{"compound": "C2Ge2Si3Sn", "space_group": "C2", "method": "HSE", "calculated width of the largest electronic gap close to EF [eV]": 0.882, "calculated energy separation between the highest filled and lowest empty states [eV]": 0.882}
{"compound": "hexagonal delafossite CuO2Y", "method": "r²SCAN", "calculated width of the largest electronic gap close to EF [eV]": 2.964, "calculated energy separation between the highest filled and lowest empty states [eV]": 2.964, "measured": "CuO2Y (phase not stated): optical gap = 3.5 eV"}
{"compound": "ordered BaSe0.25Te0.75", "space_group": "Pmmm", "system": "substitutional As impurity at the Te site (site 2 of 2), 1 of 12 replaced", "method": "GW (G0W0@r²SCAN)", "remark": "doubtful", "calculated width of the largest electronic gap close to EF [eV]": 1.081}
{"compound": "orthorhombic CaHfO3", "space_group": "Pnma", "system": "N substituting for O (next to 2 Ca and 2 Hf), 1 in 24", "method": "HISS", "remark": "doubtful", "calculated width of the largest electronic gap close to EF [eV]": 3.492}
{"compound": "NaH2I", "space_group": "P21/m", "system": "Br substituting for I, 1 in 8", "method": "HSE06+D3(BJ)", "calculated width of the largest electronic gap close to EF [eV]": 5.473, "calculated energy separation between the highest filled and lowest empty states [eV]": 5.473}
{"compound": "chalcopyrite ZnSiAs2", "space_group": "I-42d", "method": "DD-RSH-CAM", "calculated width of the largest electronic gap close to EF [eV]": 1.704, "calculated energy separation between the highest filled and lowest empty states [eV]": 1.704, "measured": "band gap = 1.75 eV"}
{"compound": "15R-carborundum", "space_group": "R3m", "system": "substitutional Cr impurity at the Si site (site 5 of 5), 1 of 35 replaced", "method": "HSE", "calculated width of the largest electronic gap close to EF [eV]": 2.594, "calculated energy separation between the highest filled and lowest empty states [eV]": 2.594, "total spin moment per cell [μ_B]": 2, "maximum local spin moment [μ_B]": 1.946, "measured": "undoped SiC (15R, R3m): band gap = 2.96 eV"}
{"compound": "TiSiC2", "space_group": "P-4m2", "system": "neutral Li interstitial, 32-atom cell", "method": "MS-PBEl", "calculated width of the largest electronic gap close to EF [eV]": 0.935, "calculated energy separation between the highest filled and lowest empty states [eV]": 0.000}
{"compound": "rubidium metaarsenite", "space_group": "Pbcm", "method": "GGA-PBEsol", "calculated width of the largest electronic gap close to EF [eV]": 3.815, "calculated energy separation between the highest filled and lowest empty states [eV]": 3.815}
{"compound": "Al6C3N2", "space_group": "R-3m", "system": "substitutional H impurity at the N site, 1 of 8 replaced", "method": "HSE", "calculated width of the largest electronic gap close to EF [eV]": 1.184, "calculated energy separation between the highest filled and lowest empty states [eV]": 1.184}
{"compound": "Ba2Bi2O7", "space_group": "Imma", "system": "Sb substituting for Bi (site 1 of 2), 1 in 8", "method": "HSE", "calculated width of the largest electronic gap close to EF [eV]": 1.528, "calculated energy separation between the highest filled and lowest empty states [eV]": 1.528}
{"compound": "CaHfN2", "space_group": "R-3m", "method": "HISS", "calculated width of the largest electronic gap close to EF [eV]": 1.987, "calculated energy separation between the highest filled and lowest empty states [eV]": 1.987}
{"compound": "Na3GaF6", "space_group": "R-3", "system": "Zn substituting for Ga, 1 in 4", "method": "r²SCAN", "calculated width of the largest electronic gap close to EF [eV]": 6.228, "calculated energy separation between the highest filled and lowest empty states [eV]": 0.000}
{"compound": "CuInS4Sn thiospinel", "space_group": "Imma", "system": "substitutional Cd impurity at the In site, 1 of 4 replaced", "method": "DFT-LDA", "calculated width of the largest electronic gap close to EF [eV]": 0.328, "calculated energy separation between the highest filled and lowest empty states [eV]": 0.000, "measured": "undoped CuInS4Sn (alloy, Fd-3m): band gap = 1.52 eV (UV-vis-NIR spectroscopy)"}
{"compound": "Al3As2InP2", "space_group": "Amm2", "system": "neutral missing As atom (next to 4 Al), 32-atom supercell", "method": "HSE", "remark": "doubtful: the moment doesn't fit the electron count, so bands are partly filled on this k-mesh", "calculated width of the largest electronic gap close to EF [eV]": 0.718, "calculated energy separation between the highest filled and lowest empty states [eV]": 0.000, "total spin moment per cell [μ_B]": 0.501, "maximum local spin moment [μ_B]": 0.042}
{"compound": "AgC2Na", "space_group": "P4/mmm", "method": "RS-DDH", "calculated width of the largest electronic gap close to EF [eV]": 2.545, "calculated energy separation between the highest filled and lowest empty states [eV]": 2.545}